Calculated properties

SiCl3 in R-3, No. 148, at a pressure of 8 GPa
functional: DFT-LDA
remark: without LO-TO splitting
highest phonon wavenumber at q = 0 (without LO–TO splitting): 665 cm^-1

mazorite (Ba3P2O8)
functional: DFT (PBEsol)
atomic volume: 14.4 Å³/atom
experiment: volume 14.63 Å³/atom (300 K, diffraction)

Zn2CdHgS3Se in Amm2, No. 38
functional: HSE06 hybrid DFT
remark: without LO-TO splitting
highest phonon wavenumber at q = 0 (without LO–TO splitting): 302 cm^-1

Ca3MgAs2N6 in P1, No. 1
functional: r²SCAN+D4
average electronic part of the relative permittivity: 4.610
mean long-wavelength refractive index: 2.147

In2Al3As2Sb3 in R3m, No. 160, (0001) in-plane biaxial strain of -4.5%
functional: evGW@r²SCAN
calculated minimum direct energy gap: 1.290 eV

LaAu2ZnGe in I-4m2, No. 119
functional: r2SCAN meta-GGA
atomic volume: 21.0 Å³/atom

LiHTe in Ama2
functional: DFT-LDA
E_f: -0.44 eV per atom

GaAlAsSb in R3m, -2% biaxial strain in the (0001) plane
functional: DFT (PBEsol)
atomic volume: 25.1 Å³/atom